According to HSE, CuGaMg2Se4 (I-42m, No. 121) (+2.4% uniaxial strain along [110], other dimensions held) has a calculated bandgap energy of 2.12 eV.

According to r²SCAN, Co2MgMn (P4/mmm, No. 123) (-0.75% biaxial strain in the (001) plane) has a calculated bandgap energy of 0.00 eV.

According to HSE, Al2AuNb (P4/mmm, No. 123) (+2% biaxial strain in the (100) plane, other dimensions held) has a calculated bandgap energy of 0.00 eV.

According to HSE, ThOsH6 (R-3m) has a calculated bandgap energy of 3.21 eV.

At the HSE level, In2BN2P (Imm2) shows a calculated bandgap energy of 0.80 eV.

According to HSE, InMg2Y3 (P-3m1, No. 164) has a calculated bandgap energy of 0.00 eV.

At the HSE level, Cu3Sn (I4/mmm, No. 139) shows a calculated bandgap energy of 0.00 eV. When Cu3Sn (Cmcm) is measured, the band gap is 0 eV (metallic, no gap).

According to HSE, C2Ge7Sn (I-4m2, No. 119) (+2% biaxial strain in the (100) plane, other dimensions held) has a calculated bandgap energy of 0.00 eV.

At the TASK level, O10Sr4Ti3 (I4/mmm, No. 139) (+1.6% biaxial strain in the (110) plane, other dimensions held) shows a calculated bandgap energy of 2.61 eV. Experiment gives O10Sr4Ti3 (I4/mmm) a band gap of 3.39 eV (film, 49.3 nm, in the basal plane, ellipsometry and reflectivity).

According to GGA-PBEsol, AgCsTe2Zn (I-4m2, No. 119) has a calculated bandgap energy of 0.70 eV.

According to B3LYP, CTe2 (Pa-3) (at 1.5 GPa) has a calculated bandgap energy of 1.87 eV.

At the DD-r2SCANH level, O8ScV2Y (I-4m2, No. 119) shows a calculated bandgap energy of 4.98 eV.

According to HSE, CdHg3S5Zn (R3m, No. 160) (at 1.5 GPa) has a calculated bandgap energy of 0.96 eV.

According to r²SCAN, anatase-type SnO2 (I41/amd) has a calculated bandgap energy of 2.29 eV. As measured, SnO2 (rutile, P42/mnm) has a band gap of 3.5 eV.

According to r2SCAN+rVV10, Au3Pt2 (R-3m, No. 166) has a calculated bandgap energy of 0.00 eV.

According to SCAN+rVV10, Zn2SnSiO6 (R3) (+3.6% biaxial strain in the (11-20) plane, other dimensions held) has a calculated bandgap energy of 2.00 eV.